Calculated properties

Ir3La7 (P6_3mc, #186) was studied in PBE, where its volume equals 29.8 Å³ per atom.

Within PBE, Zn4Ir3La (P4/mmm, #123) is found to have a volume of 18.6 Å³ per atom.

TiCo2NiO5 (P1, #1) was studied in r2SCAN+U, where its volume equals 10.3 Å³ per atom.

La2CCl2 (P-3m1, #164) was studied in PBE, where its volume equals 29.0 Å³ per atom.

Within r2SCAN+U, CuNiMnO4 (Imma) is found to have a volume of 10.1 Å³ per atom.

Within r2SCAN+rVV10, GaThI (P-3m1) is found to have a volume of 30.1 Å³ per atom.

Within r2SCAN, Al3Ru2Zr2Sc3 (I4/mmm, #139) is found to have a volume of 18.4 Å³ per atom.

Within r2SCAN+U, Mn2O3F (Amm2) is found to have a volume of 10.4 Å³ per atom.

NaSnP (P63mc) was studied in vdW-DF3-opt2, where its volume equals 25.4 Å³ per atom.

Within r2SCAN+rVV10, CsAsF4 (C2, #5) is found to have a volume of 20.4 Å³ per atom. Experiment gives CsAsF4 (P21) a volume of 21.10 Å³/atom (diffraction).

VRbSe2 (Fddd, #70) was studied in r2SCAN+rVV10, where its volume equals 30.3 Å³ per atom.

GaRhZr (P-62m, #189) was studied in PBE, where its volume equals 17.2 Å³ per atom.

Within PBE, Cs2NiF6 (Fm-3m) is found to have a volume of 21.0 Å³ per atom.

TiEu2O5 (P2_1/m, #11) was studied in r2SCAN, where its volume equals 14.0 Å³ per atom. In the lab, TiEu2O5 (Pnma) shows a volume of 14.05 Å³/atom (diffraction).

Within r2SCAN, CsLi5S3 (Cmcm) is found to have a volume of 18.4 Å³ per atom.

Li5OCl3 (Cmcm) (no spin) was studied in r2SCAN, where its volume equals 14.4 Å³ per atom.

Ni3In (P63/mmc) was studied in PBE, where its volume equals 13.1 Å³ per atom.

Within r2SCAN+rVV10, Cd3Tl2PoTe3 (P2_1/m, #11) is found to have a volume of 34.3 Å³ per atom.

Hf3Nb2Os4Pd (P4/mmm) was studied in r2SCAN, where its volume equals 16.9 Å³ per atom.

Hg2MnBa2As2O2 (I4/mmm, #139) was studied in r2SCAN, where its volume equals 20.9 Å³ per atom.

Within r2SCAN+U, VCrGaF6 (R3, #146) is found to have a volume of 14.1 Å³ per atom.

Within r2SCAN, NiRh (I41/amd) is found to have a volume of 12.4 Å³ per atom.

Within r2SCAN+U, LiNi2FeO4 (Pmm2) is found to have a volume of 9.0 Å³ per atom.

TiKF4 (P4/mmm, #123) was studied in r2SCAN+U, where its volume equals 16.8 Å³ per atom.

Nd2MoO4(SeO3)2 (P-1) was studied in r2SCAN, where its volume equals 14.6 Å³ per atom. Measurements on Nd2MoO4(SeO3)2 (P-1) find a volume of 14.46 Å³/atom (293 K, diffraction).

U3SiN (Pm-3m, #221) was studied in r2SCAN, where its volume equals 19.8 Å³ per atom.

Within HSE06, TaLuO4 (P2/c, #13) is found to have a volume of 12.4 Å³ per atom. When it is measured, the volume is 11.92 Å³/atom (diffraction).

Within r2SCAN, VNdO2N (Pna2_1, #33) is found to have a volume of 11.6 Å³ per atom.

In2MgS4 (Imma, #74) was studied in PBE, where its volume equals 22.8 Å³ per atom. When In2MgS4 (Fd-3m) is measured, the volume is 21.80 Å³/atom (diffraction).

Within HSE06, Ag2LiF4 (I-4, #82) is found to have a volume of 15.5 Å³ per atom.

BaLiBO3 (P2_1/c, #14) was studied in r2SCAN, where its volume equals 12.6 Å³ per atom. Measurements on it find a volume of 12.03 Å³/atom (diffraction).

SrSiF6 (Fm-3m, #225) was studied in PBE0, where its volume equals 17.3 Å³ per atom.